{"compound": "tetragonal AlLa₆SiZn₄", "space_group": "I4/mmm", "method": "PBEsol", "density of states N(E) averaged over approximately EF ± 0.4 eV [states/eV per atom]": 0.832}
{"compound": "monoclinic In₂NP₄Sc₃", "space_group": "Cm", "method": "HSE06", "density of states N(E) averaged over approximately EF ± 0.4 eV [states/eV per atom]": 0.120}
{"compound": "tetragonal HfMg₂Zn₂Zr₇", "space_group": "I4mm", "system": "+1% uniaxial strain along [001]", "method": "r²SCAN", "density of states N(E) averaged over approximately EF ± 0.4 eV [states/eV per atom]": 0.807, "energy relative to the unstrained structure [meV atom⁻¹]": 0.339, "stress along the uniaxial loading direction (positive for tension) [GPa]": 0.370}
{"compound": "rhombohedral Cd₅Se₈Sn₃", "space_group": "R3̄m", "system": "+1.5% biaxial strain in the (0001) plane", "method": "PBEsol", "density of states N(E) averaged over approximately EF ± 0.4 eV [states/eV per atom]": 0.151, "energy relative to the unstrained structure [meV atom⁻¹]": 2.867, "mean in-plane stress (negative in compression) [GPa]": 1.299}
{"compound": "CrWCl6", "space_group": "R-3", "method": "MVS", "remark": "not the ground state", "density of states N(E) averaged over approximately EF ± 0.4 eV [states/eV per atom]": 0.498, "electron spin polarization in an energy window around EF [%]": -10.80, "largest atomic spin magnetic moment [μ_B]": 3.031}
{"compound": "tetragonal GeRu₃SiZn", "space_group": "I4/mmm", "method": "r²SCAN", "density of states N(E) averaged over approximately EF ± 0.4 eV [states/eV per atom]": 0.581}
{"compound": "V2TiMoS8", "space_group": "Pmm2", "method": "LDA", "density of states N(E) averaged over approximately EF ± 0.4 eV [states/eV per atom]": 0.569, "electron spin polarization in an energy window around EF [%]": 7.83, "largest atomic spin magnetic moment [μ_B]": 0.633}
{"compound": "tetragonal NSc₂TiZn", "space_group": "P4/mmm", "method": "TM", "density of states N(E) averaged over approximately EF ± 0.4 eV [states/eV per atom]": 0.555}
{"compound": "monoclinic CrFeNb₆V₄", "space_group": "C2/m", "method": "r²SCAN", "density of states N(E) averaged over approximately EF ± 0.4 eV [states/eV per atom]": 1.180, "Voigt–Reuss–Hill shear modulus [GPa]": 30.60, "VRH-averaged elastic modulus E [GPa]": 87.15, "maximum zone-centre phonon frequency ω_max of the modelled cell [cm⁻¹]": 270.3, "ΔH_mix relative to Nb₃V₂Cr (Cmmm) and Nb₃V₂Fe (Cmmm) [meV atom⁻¹]": -3.437, "Poisson's ratio from the Hill-averaged bulk and shear moduli": 0.424}
{"compound": "triclinic Ba₄Cd", "space_group": "P1̄", "method": "vdW-DF3-opt1", "density of states N(E) averaged over approximately EF ± 0.4 eV [states/eV per atom]": 1.356}
{"compound": "triclinic B₂LuY", "space_group": "P1̄", "method": "r²SCAN", "density of states N(E) averaged over approximately EF ± 0.4 eV [states/eV per atom]": 0.571, "maximum zone-centre phonon frequency ω_max of the modelled cell [cm⁻¹]": 932.7, "ΔH_mix relative to YB (Cmcm) and LuB (Cmcm) [meV atom⁻¹]": 5.959}
{"compound": "SrCaY2Au4Zn4", "space_group": "C2/m", "method": "r²SCAN+D3(BJ)-ATM", "remark": "doubtful: the average over energy may be far from the value at the Fermi level itself, and can even change the other way", "density of states N(E) averaged over approximately EF ± 0.4 eV [states/eV per atom]": 0.583}
{"compound": "orthorhombic CdPt₂Sc", "space_group": "Fmmm", "method": "rSCAN", "density of states N(E) averaged over approximately EF ± 0.4 eV [states/eV per atom]": 0.344}
{"compound": "orthorhombic CaMgO₂Rh₂", "space_group": "Fmmm", "method": "HISS", "density of states N(E) averaged over approximately EF ± 0.4 eV [states/eV per atom]": 0.257}
{"compound": "tetragonal Al₂Ru₃W", "space_group": "P4/mmm", "method": "SCAN+rVV10", "density of states N(E) averaged over approximately EF ± 0.4 eV [states/eV per atom]": 0.476}
{"compound": "monoclinic BPt", "space_group": "C2/m", "method": "HISS", "density of states N(E) averaged over approximately EF ± 0.4 eV [states/eV per atom]": 0.169}
{"compound": "antiperovskite CFe₃Zn", "method": "TM", "density of states N(E) averaged over approximately EF ± 0.4 eV [states/eV per atom]": 0.888, "electron spin polarization in an energy window around EF [%]": -41.37, "largest atomic spin magnetic moment [μ_B]": 1.507}
{"compound": "orthorhombic S₈TaV₂W", "space_group": "Pmm2", "system": "+0.8% biaxial strain in the (010) plane", "method": "r²SCAN", "density of states N(E) averaged over approximately EF ± 0.4 eV [states/eV per atom]": 0.277, "electron spin polarization in an energy window around EF [%]": -28.66, "largest atomic spin magnetic moment [μ_B]": 1.273}
{"compound": "tetragonal NiPd₅V₂", "space_group": "I4/mmm", "method": "PBEsol", "density of states N(E) averaged over approximately EF ± 0.4 eV [states/eV per atom]": 1.019, "electron spin polarization in an energy window around EF [%]": 76.95, "Voigt–Reuss–Hill shear modulus [GPa]": 99.05, "VRH-averaged elastic modulus E [GPa]": 257.3, "maximum zone-centre phonon frequency ω_max of the modelled cell [cm⁻¹]": 265.1, "largest atomic spin magnetic moment [μ_B]": 1.293}
{"compound": "monoclinic Ba₂CaF₆Sr₃", "space_group": "C2/m", "method": "PBEsol", "density of states N(E) averaged over approximately EF ± 0.4 eV [states/eV per atom]": 0.471, "Voigt–Reuss–Hill shear modulus [GPa]": 16.46, "VRH-averaged elastic modulus E [GPa]": 43.34, "maximum zone-centre phonon frequency ω_max of the modelled cell [cm⁻¹]": 304.1, "ΔH_mix relative to BaSrF₂ (R3̄m) and CaSrF₂ (R3̄m) [meV atom⁻¹]": 5.094, "Poisson's ratio from the Hill-averaged bulk and shear moduli": 0.317}
{"compound": "Mn3AgAs", "space_group": "P-4m2", "method": "r²SCAN+SOC", "density of states N(E) averaged over approximately EF ± 0.4 eV [states/eV per atom]": 0.601, "largest atomic spin magnetic moment [μ_B]": 3.895, "maximum absolute local orbital moment [μ_B]": 0.007}
{"compound": "Hf3InN", "space_group": "Cmcm", "method": "r²SCAN", "density of states N(E) averaged over approximately EF ± 0.4 eV [states/eV per atom]": 0.460}
{"compound": "monoclinic Au₂Cu", "space_group": "C2/m", "method": "PBEsol", "density of states N(E) averaged over approximately EF ± 0.4 eV [states/eV per atom]": 0.300}
{"compound": "orthorhombic B₂Cr₂In", "space_group": "Cmmm", "method": "OFR2", "density of states N(E) averaged over approximately EF ± 0.4 eV [states/eV per atom]": 0.741}
{"compound": "tetragonal Al₆Nb₂Ni₃Rh", "space_group": "I4mm", "method": "r²SCAN", "density of states N(E) averaged over approximately EF ± 0.4 eV [states/eV per atom]": 0.455, "maximum zone-centre phonon frequency ω_max of the modelled cell [cm⁻¹]": 367.7, "ΔH_mix relative to NbNi₂Al₃ (P4/mmm) and NbRh₂Al₃ (P4/mmm) [meV atom⁻¹]": 17.48}
{"compound": "Ba2SrCu6Ga3", "space_group": "C2/m", "method": "HISS", "remark": "doubtful", "density of states N(E) averaged over approximately EF ± 0.4 eV [states/eV per atom]": 0.448}
{"compound": "tetragonal C₄Nb₃Ta", "space_group": "I4/mmm", "method": "WC", "density of states N(E) averaged over approximately EF ± 0.4 eV [states/eV per atom]": 0.358}
{"compound": "tetragonal Al₂NiRh₃", "space_group": "P4/mmm", "method": "LDA", "density of states N(E) averaged over approximately EF ± 0.4 eV [states/eV per atom]": 0.915, "electron spin polarization in an energy window around EF [%]": -43.43, "largest atomic spin magnetic moment [μ_B]": 0.845}
{"compound": "monoclinic Au₄Cr", "space_group": "C2/m", "method": "PBEsol+SOC", "density of states N(E) averaged over approximately EF ± 0.4 eV [states/eV per atom]": 0.493, "largest atomic spin magnetic moment [μ_B]": 3.416, "maximum absolute local orbital moment [μ_B]": 0.027, "experiment": "Au4Cr (Au4X structure, I4/m): ordered moment 3.2 μB (for Cr, literature magnetic measurement)"}
{"compound": "beta′-AgMg", "method": "LDA (VWN)", "density of states N(E) averaged over approximately EF ± 0.4 eV [states/eV per atom]": 0.297}
{"compound": "Ta3AlC2", "space_group": "P63/mmc", "system": "+1.5% uniaxial strain along [1-100]", "method": "rVV10", "density of states N(E) averaged over approximately EF ± 0.4 eV [states/eV per atom]": 0.209}
{"compound": "orthorhombic CoGa₅Ta₂", "space_group": "C222", "method": "r²SCAN", "density of states N(E) averaged over approximately EF ± 0.4 eV [states/eV per atom]": 0.403, "electron spin polarization in an energy window around EF [%]": -14.11, "maximum zone-centre phonon frequency ω_max of the modelled cell [cm⁻¹]": 259.8, "largest atomic spin magnetic moment [μ_B]": 1.812, "ΔH_mix relative to TaCo₃ (I4/mmm) and TaGa₃ (I4/mmm) [meV atom⁻¹]": 37.83}